Computed values

Ti2VB4 in Imm2
functional: r2SCAN meta-GGA
r2SCAN square-wire resistivity ρ (w = 8 nm, T = 300 K): 18.6 micro-ohm cm

Zr2TcIr in Fm-3m, no. 225
functional: r2SCAN with the coupling to phonons
electronic specific heat coefficient γ calculated with r2SCAN: 2.34 mJ/(mol K²)

Pb2GeSe3 in P-3m1
functional: r2SCAN+rVV10
mean atomic volume: 26.5 A^3/atom

KGaSnO4 in C2/m, no. 12, temperature: 300
functional: Boltzmann equation in PBEsol
PBEsol-BTE ⟨κ_lat⟩ at room temperature: 4.82 W/(m K)
lattice thermal conductivity along the least conductive direction at room temperature (BTE, PBEsol): 1.84 W/(m K)
κL,max/κL,min at room temperature from the PBEsol phonon BTE: 3.45
PBEsol-BTE average phonon linewidth normalized by frequency at room temperature: 2.6 %
κC/(κP + κC) at room temperature (PBEsol phonon BTE): 8 %

CaAcRh4 in F-43m, no. 216
functional: anisotropic Eliashberg theory in PBEsol
superconducting transition temperature from anisotropic Eliashberg theory: 1.0 K

SrC2O2N2 in R3c, no. 161
functional: r2SCAN meta-GGA
density: 3.32 g/cc
formation energy with respect to competing phases: -4 meV/atom
cohesive energy: 5.98 eV per atom

CaRh2O4 in P2/m, no. 10
functional: r2SCAN meta-GGA
mean atomic volume: 12.2 A^3/atom
observed: CaRh2O4 (Pnma): volume = 10.48 Å³/atom (diffraction)

(AsBr3)(BrCl)3 in R3, no. 146
functional: HSE06 hybrid DFT
computed direct gap Eg^dir: 3.49 eV